Simulation summary

## Cu₂HgGeSe₃Te (#8)
HISS results
volume: 24.4 Å^3/atom

## LaMn₂AlGaGe (#99)
HSE06 results
remark: doubtful: it relaxed to a cell whose proportions differ from the given one's by over 8%
volume: 21.6 Å^3/atom

## silicon tetrafluoride (#217)
rVV10 results
volume: 15.2 Å^3/atom
experimental value: volume 15.83 Å³/atom (diffraction)

## ordered Hg₀.₇₅Zn₀.₂₅Se₀.₂₅Te₀.₇₅ (#25)
HISS results
volume: 31.4 Å^3/atom

## Cu₄SiP (#166)
PBEsol results
volume: 13.4 Å^3/atom

## CdSn₃O₄ (#25)
LDA results
volume: 16.3 Å^3/atom

## Hf₈Rh₂AgAu (#139)
PET-MAD-S 1.6 (machine-learned potential) results
volume: 19.5 Å^3/atom

## ordered Sn₁.₅Si₁.₅Pb (#38), at p = 2 GPa
r²SCAN results
volume: 29.3 Å^3/atom

## Cs₂HfCl₄Br₂ (#139)
r2SCAN+rVV10 results
volume: 31.8 Å^3/atom

## BaPd2Sn2 (C2/m)
HSE06 results
volume: 25.3 Å^3/atom

## CaNi₂Ga (#194)
HSE06 results
volume: 17.8 Å^3/atom

## Cs₂NiF₅ (#123), under uniaxial strain of -1.2% in the [001] direction
PET-OMat-S (machine-learned potential) results
volume: 21.7 Å^3/atom

## ordered PbSi₀.₂₅Ge₀.₇₅ (#156), -0.75% biaxial strain parallel to (101̄0)
AM05 results
volume: 31.6 Å^3/atom

## SrRh2As2 (I4/mmm)
OFR2 results
volume: 19.5 Å^3/atom

## 1T-titanium diselenide (#164), under uniaxial strain of +3.6% in the [112̄0] direction
r2SCAN+D3(BJ) results
volume: 22.2 Å^3/atom
experimental value: unstrained TiSe2 (P-3m1): volume 21.60 Å³/atom (diffraction)

## Heusler ZrAu2In (Fm-3m)
HISS results
volume: 19.2 Å^3/atom
experimental value: volume 19.05 Å³/atom (diffraction)

## Mg₂Cd₄ZnTe₇ (#160)
PBEsol results
volume: 33.0 Å^3/atom

## ordered Ca₃Mg₀.₅Cd₁.₅In (#107)
r²SCAN results
volume: 28.4 Å^3/atom

## half-Heusler HfPtGe (F-43m), at 10 GPa
LDA results
volume: 17.6 Å^3/atom

## SrNi3Si2 (P6/mmm)
SevenNet-0 (machine-learned potential) results
volume: 15.1 Å^3/atom

## gallium niobate (#82)
PBEsol results
volume: 24.9 Å^3/atom
experimental value: GaNbO4 (C2): volume 12.59 Å³/atom (diffraction)

## Si₂CGe (#156)
PET-MAD-S 1.6 (machine-learned potential) results
volume: 15.1 Å^3/atom

## CaCd₂Sb₂ (#164), at p = 2 GPa
PBEsol results
volume: 26.7 Å^3/atom
experimental value: CaCd2Sb2 (P-3m1) at ambient pressure: volume 28.44 Å³/atom (diffraction)

## Be2PN3 (Cmc21)
rMS-RPBEl results
volume: 8.0 Å^3/atom